Within r²SCAN, LiCo₂SbSe₄ (space group I-42m, tetragonal) (-1.5% biaxial strain in (001), no Poisson relaxation) is found to have a N(E) within ~0.2 eV of E_F of 0.783 states/eV per atom, a strain energy E_s of 3.551 meV/atom and a mean biaxial stress (tension positive) of -1.744 GPa.

Within HSE12s, Pb₃SSe₂ (space group C2/m, monoclinic) (C2/m-ordered) is found to have a calculated energy gap of 0.8 eV.

Cd₆SnSiNF (space group F-43m, cubic) (constrained to the Ca₆SnSiNF lattice) was studied in r²SCAN, where its calculated energy gap equals 0.0 eV.

ZnGe3C2 (space group P3m1) was studied in RPA@r2SCAN, where its heat of formation equals 0.8 eV/atom.

Within GGA-PBEsol, Sr2Zn2As3 (space group C2/m) is found to have a cell volume per atom of 23 Å^3/atom. When it is measured, the volume is 23.86 Å³/atom (173 K, diffraction).

ordered Cd₀.₅Zn₀.₅Se₀.₈₇₅Te₀.₁₂₅ (space group P3m1, trigonal) (+4.5% [11-20]/[0001] shear strain) was studied in MACE-MPA-0+D3(BJ) (machine-learned potential), where its strain energy E_s equals 1.763 meV/atom and its shearing stress (τ) equals 0.443 GPa.

the Cu-Ag-Al compound Cu₃AgAl₃ (space group R3, rhombohedral) was studied in vdW-DF2, where its N(E) within ~0.4 eV of E_F equals 0.311 states/eV per atom.

ordered Ge₀.₅Si₀.₅O₂ (space group C222₁, orthorhombic) (biaxially strained by +1% in the (010) plane) was studied in GGA-PBEsol, where its cell volume per atom equals 15 Å^3/atom.

Within GGA-PBEsol, the Ru-Rh-Ni-Al compound Ru₂RhNi₂Al₅ (space group R-3m, rhombohedral) is found to have a N(E) within ~0.2 eV of E_F of 0.368 states/eV per atom.

Within GGA-PBEsol, Cs₂SI₂Br₄ (space group I4/mmm, tetragonal) is found to have a cell volume per atom of 35 Å^3/atom.

TaNb₆WC₄ (tantalum niobium tungsten carbide) (space group P3m1, trigonal) (biaxially strained by +0.5% in the (0001) plane) was studied in CHGNet 0.3.0 (machine-learned potential), where its cell volume per atom equals 14 Å^3/atom.

Within GGA-PBEsol, Be₂CdZn₂Se₅ (beryllium cadmium zinc selenide) (space group I-4m2, tetragonal) is found to have a heat of formation of -0.7 eV/atom.

CsScTe2 (space group Ama2) was studied in PET-OMAD-S (machine-learned potential), where its cell volume per atom equals 48 Å^3/atom.

Within TPSSh, Ba₂SrPbTe₄ (barium strontium lead telluride) (space group P2/m, monoclinic) is found to have a cell volume per atom of 40 Å^3/atom.

LiAg₂SbCl₆ (space group R3, rhombohedral) was studied in r²SCAN, where its density equals 3.889 g/cm^3, its average nearest-neighbor distance ⟨d_NN⟩ equals 2.596 Å, its unit-cell parameter a equals 6.791 Å, its lattice parameter c equals 17.87 Å and its avg. NN distance at the Sb site (6 neighbors) equals 2.666 Å.

Within r2SCAN+D3(BJ), C₆H₅FN₂ (space group P-1, triclinic) (remark: doubtful: the k-points may have missed a band edge, or a crossing of bands) is found to have an electron effective mass of 5.34 m_e.

Within GGA-PBEsol, Pd₃NiSn₂Sb₆ (palladium nickel tin antimonide) (space group R-3, rhombohedral) is found to have a cell volume per atom of 22 Å^3/atom.

MgSn₂Sb₂ (magnesium tin antimonide) (space group R-3m, rhombohedral) was studied in OFR2, where its heat of formation equals -0.1 eV/atom.

Within HSE, Li₂TlCl₅ (lithium thallium chloride) (space group I4mm, tetragonal) (remark: doubtful: two programs disagree under PBEsol) is found to have a cell volume per atom of 39 Å^3/atom.

Within mBEEF, Hf2OCl5 (space group I4/mmm) (-1% biaxial strain in the (001) plane) is found to have a N(E) within ~0.2 eV of E_F of 0.316 states/eV per atom.

C₃H₆CrN₂O₆ (space group P2₁/m, monoclinic) (biaxially strained by -2.25% in the (001) plane) was studied in r2SCAN+rVV10, where its unit-cell parameter a equals 7.316 Å, its length of lattice vector b equals 6.206 Å, its lattice parameter c equals 8.148 Å, its density equals 2.088 g/cm^3, its average nearest-neighbor distance ⟨d_NN⟩ equals 1.194 Å and its min. Cr–1NN distance equals 1.562 Å.

Nb₄VC₃ (niobium vanadium carbide) (space group P6₃/mmc, hexagonal) was studied in r²SCAN, where its N(E) within ~0.4 eV of E_F equals 0.406 states/eV per atom, its spin polarization ratio near the Fermi energy equals 31.84 % and its maximum atom-resolved spin moment equals 2.092 μ_B.

ordered Cd₀.₇₅Mg₀.₂₅O (space group Cmmm, orthorhombic) was studied in r²SCAN, where its density equals 7.182 g/cm^3, its average nearest-neighbor distance ⟨d_NN⟩ equals 2.250 Å, its unit-cell parameter a equals 6.544 Å, its length of lattice vector b equals 9.242 Å, its lattice parameter c equals 3.254 Å and its avg. NN distance at the Mg site (6 neighbors) equals 2.207 Å.

Within r²SCAN, SrTeWO₆ (space group P3, trigonal) (constrained to the BaTeWO₆ lattice) (remark: doubtful: two programs disagree under PBEsol) is found to have an average nearest-neighbor distance ⟨d_NN⟩ of 1.930 Å.

C32H22CuN8O4S4 (space group P1) was studied in r2SCAN+D3(BJ), where its net magnetization equals 0.0 μ_B/atom.

Within MACE-MPA-0 (machine-learned potential), the Cu-Ag-In compound Cu₃Ag₆In₂ (space group C2/m, monoclinic) is found to have a heat of formation of 0.0 eV/atom.

Within MACE-MPA-0 (machine-learned potential), Ti₃Ru₃C₄ (titanium ruthenium carbide) (space group P3m1, trigonal) (remark: doubtful: it relaxed to a cell whose proportions differ from the given one's by over 8%) is found to have a cell volume per atom of 12 Å^3/atom.

Within rVV10, Zr₂SnS₂Se₄ (space group P3m1, trigonal) (remark: doubtful: the gap is so narrow that the bands may be inverted) is found to have an electron effective mass of 0.48 m_e.

Within GGA-PBEsol, Mg₂ScTiIr₂Zn₂ (space group P-4m2, tetragonal) is found to have a N(E) within ~0.2 eV of E_F of 0.638 states/eV per atom, a shear modulus (VRH average) of 47.79 GPa, an isotropic Young's modulus in the Voigt–Reuss–Hill (VRH) scheme of 127.5 GPa, a stiffness matrix element C11 of 212.7 GPa, a stiffness matrix element C12 of 59.32 GPa and a stiffness matrix element C13 of 113.0 GPa.

Within MACE-MPA-0 (machine-learned potential), LaIr3Ni2 (space group P6/mmm) is found to have a cell volume per atom of 17 Å^3/atom.

Within LDA, Sr₂Mo₂CP₂ (space group C2/m, monoclinic) (biaxially strained by -1% in the (100) plane) is found to have a N(E) within ~0.2 eV of E_F of 0.659 states/eV per atom.

Within GGA-PBEsol, Eu₂BiSb₂ (europium bismuth antimonide) (space group Immm, orthorhombic) is found to have a N(E) within ~0.2 eV of E_F of 1.982 states/eV per atom, a spin polarization ratio near the Fermi energy of 82.69 % and a maximum atom-resolved spin moment of 6.522 μ_B.